Calculated properties

According to DFT (PBEsol), ZrTi3Si4 (Pm) (biaxial ε∥ = +1%, (100) plane) has a volume of 15.5 Å³ per atom. Experimentally, unstrained CdS (F-43m) has a band gap of 2.5 eV. According to GW (G₀W₀@PBE), zinc-blende CdS (F-43m) (-1% biaxial strain in the (110) plane) has a calculated smallest direct gap of 1.919 eV. According to DFT-LDA, BaSrTe2O6 (Pm) (biaxial ε∥ = +3%, (001) plane) has a volume of 17.2 Å³ per atom. According to PET-OMAD-S (machine-learned potential), ZrTiSiGe (Pmmm) has a lowest optical phonon at the zone centre (negative if imaginary) of 79.40 cm⁻¹. According to DFT-LDA, In4P2AsSb (Cm) has a formation energy of -0.16 eV per atom. At the r2SCAN meta-GGA level, KLiNb2O6 (R3) shows a mean electron effective mass of 1.16 electron masses. According to AM05, Ag2CdGeSe4 (Fmm2) (remark: doubtful: it includes the strain energy of another functional's geometry) has an energy relative to the I-4 order of 7.322 meV/atom. At the r2SCAN meta-GGA level, Ga6N3P2As (P3m1) (biaxial ε∥ = +2.4%, (0001) plane) shows a density of states within about 0.4 eV of the Fermi level of 0.052 states/eV per atom, an energy relative to the unstrained cell of 12.35 meV/atom and a mean in-plane stress, positive in tension of 4.961 GPa.